formula & symmetry & system & theory & remark & calculated smallest direct gap [eV] & experimental value \\
\hline
β-germanium telluride & - & - & GW (G0W0@PBE) & doubtful: the gap is so narrow that the bands may be crossed or inverted & 0.116 & - \\
h-BN & P63/mmc & -2.25% biaxial strain in the (0001) plane & PBE0 & - & 5.761 & BN (hexagonal (layered), P63/mmc): smallest direct gap 6.42 eV (film, 300 K, photocurrent excitation spectroscopy) \\
rutile HfO2 & P42/mnm & - & GW (G0W0@PBE) & - & 5.542 & HfO2 (monoclinic, P21/c): smallest direct gap 5.61 eV (powder, 300 K, diffuse reflectance) \\
ordered WS$_{0.75}$Se$_{1.25}$ & Pm, monoclinic & +3.6% [010]/[001] shear strain & GW (G0W0@PBE) & - & 1.503 & - \\
InAl$_2$P$_3$ & Cmc2$_1$, orthorhombic & -2.25% (001) biaxial strain & DFT (PBE) & - & 2.135 & - \\
ScB$_2$N$_3$ & Cmc2$_1$, orthorhombic & at the lattice parameters of AlB$_2$N$_3$ & DFT (PBEsol) & - & 1.013 & - \\
GaAl3O6 & Cm & - & HSE06@PBE & - & 5.544 & GaAl3O6 (alloy, R-3c): band gap 7.88 eV (film, XPS energy-loss onset) \\
Sc$_2$O$_3$ (scandium oxide) & R-3c, rhombohedral & - & DFT (PBEsol) & - & 4.265 & Sc2O3 (Ia-3): optical gap 5.65 eV (polycrystal, Tauc analysis of the UV absorption edge) \\
InAlBN$_3$ & P3m1, trigonal & - & hybrid DFT (HSE06) & - & 1.965 & - \\
wurtzite germanium carbide & P6$_3$mc, hexagonal & - & DFT-LDA & - & 2.761 & - \\
Cd$_6$S$_3$Se$_2$Te & P3m1, trigonal & +1.5% (0001) biaxial strain, out-of-plane dimension fixed & RPBE & doubtful: the gap is so narrow that the bands may be crossed or inverted & 0.055 & - \\
PbZnS$_2$ & R3m, rhombohedral & at the lattice parameters of PbCdS$_2$ & HSE06@PBE & - & 2.421 & - \\
Sr$_2$ZrGeO$_6$ & Amm2, orthorhombic & - & PBE0@PBE & - & 5.178 & - \\
anatase titanium dioxide & - & -3% (001) biaxial strain & r2SCAN0 & - & 5.357 & unstrained TiO2 (anatase, I41/amd): smallest direct gap 3.5 eV \\
In$_3$AlB$_2$N$_6$ & Cm, monoclinic & - & DFT (r2SCAN) & - & 1.019 & - \\
wurtzite aluminum antimonide & - & - & GW (G0W0@PBE) & - & 1.571 & AlSb (zincblende, F-43m): smallest direct gap 2.2 eV (300 K) \\